According to GGA-PBEsol, KCl (potassium chloride) has a volume of 30.1 Å³ per atom. As measured, it has a volume of 30.94 Å³/atom (diffraction).
According to GGA-PBE, InAlPSb (space group P3m1, No. 156) has a volume of 28.0 Å³ per atom.